DFT results

Tl3OBr (Pnma), no spin
functional: r²SCAN+rVV10
density: 8.34 g/cm³
cohesive energy: 2.89 eV/atom

CoGe2 (cobalt digermanide) (Fm-3m, cubic)
functional: DFT (r2SCAN)
volume: 14.6 Å³/atom

NaEr2Hg6 (P6/mmm, hexagonal)
functional: DFT (r2SCAN)
density: 12.43 g/cm³
energy above competing phases: 32 meV/atom
states at Fermi level: 0.62 per eV per atom

double perovskite Ba2ZnMoO6, gap: HSE06, wavelength: 589, thickness: 500
functional: r²SCAN with independent particles and HSE06's gap, at long wavelengths
long-wave refractive index by independent particles: 2.25
long-wave birefringence by independent particles: 0.000

CaTi3N4 (R-3m, rhombohedral)
functional: DFT (r2SCAN)
shear modulus: 171.6 GPa
Young's modulus: 415 GPa

Sr3H3I2Br (Cmme, orthorhombic)
functional: r²SCAN+rVV10
volume: 24.6 Å³/atom

BaZn2P2 (I4/mmm, tetragonal)
functional: r²SCAN+rVV10
volume: 20.9 Å³/atom
measured: volume = 21.37 Å³/atom (diffraction)

TlBa2TaO6 (Fm-3m, cubic)
functional: DFT (r2SCAN)
density: 8.38 g/cm³
energy above competing phases: -35 meV/atom
cohesive energy: 5.79 eV/atom

CoSe2Cl2 (P2/m, monoclinic)
functional: r²SCAN+rVV10, for the best-conducting or the mean polarisation
energy of the lowest plasmon for the best-conducting or the mean polarisation: 22.11 eV

LaPtP (I41md, tetragonal)
functional: PBEsol with the coupling to phonons
Sommerfeld coefficient γ: 4.77 mJ/(mol K²)

CaYCdIn (F-43m, cubic)
functional: DFT (r2SCAN)
formation energy: -0.51 eV/atom

chalcopyrite BeSiAs2 (I-42d), temperature: 300
functional: DFT-PBEsol
lattice thermal conductivity in its best direction at 300 K by the Boltzmann equation in PBEsol: 116.05 W/(m K)
lattice thermal conductivity in its worst direction at 300 K by the Boltzmann equation in PBEsol: 114.8 W/(m K)
ratio of the best direction's lattice thermal conductivity to the worst's at 300 K by the Boltzmann equation in PBEsol: 1.01
mean lattice thermal conductivity with one isotope of each element at 300 K by the Boltzmann equation in PBEsol: 116.18 W/(m K)
mean width of the phonons, as a share of their frequency, at 300 K by the Boltzmann equation in PBEsol: 0.2 %
free path beyond which half of the heat is carried at 300 K by the Boltzmann equation in PBEsol: 456.7 nm